Simulation summary

- PbNbS₂ [P6₃/mmc], Te_S, 1 in every 16 substituted: r2SCAN lattice parameter a 3.394 Å, lattice parameter c 18.04 Å, ⟨dNN⟩ (dopant site, 3-fold coordination) 2.747 Å, atomic volume change ΔΩ/Ω0 2.025 %
- YLuO₂F₂ [R3m], Se_F (next to 3 F, 1 Lu, 3 O and 3 Y), 1 in every 8 substituted: r2SCAN+D3(BJ) total spin magnetic moment of the cell 1 μ_B, maximum local spin moment 0.522 μ_B
- TaTiPb₂O₆ [P4/mmm], Tiᵢ×, 30-atom host supercell: r2SCAN greatest distance moved by any host atom 0.687 Å
- VMoS₄ [P6̄m2]: PBE+D3(BJ) near-Fermi-level density of states (DOS, window half-width ≈ 0.4 eV) 0.296 states/eV per atom, spin polarization near the Fermi level -19.00 %, maximum local spin moment 0.603 μ_B
- SiCO₄ [C222₁], Al_C, 1 in every 4 substituted: r2SCAN theoretical maximum bandgap in the neighbourhood of the Fermi energy 6.971 eV, theoretical electronic gap between occupied and empty levels 0.000 eV
- CuPt-type AgPt, (112̄0) slab, 8.3 Å thin film: PBE (remark: doubtful: it includes the strain energy of another functional's geometry) surface energy 1.66 J m⁻²
- PdTe₂ [Pa3̄]: PBE volume per atom 24.9 Å3/atom [lab value: PdTe2 (P-3m1): volume 23.90 Å³/atom (113 K, diffraction)]
- tetragonal HfO₂, La_Hf, +0.75% biaxial strain in the (001) plane, 1/8 doping: PBEsol theoretical maximum bandgap in the neighbourhood of the Fermi energy 4.486 eV, theoretical electronic gap between occupied and empty levels 0.000 eV [lab value: HfO2 (phase not stated): band gap 6.0 eV (gate oxide)]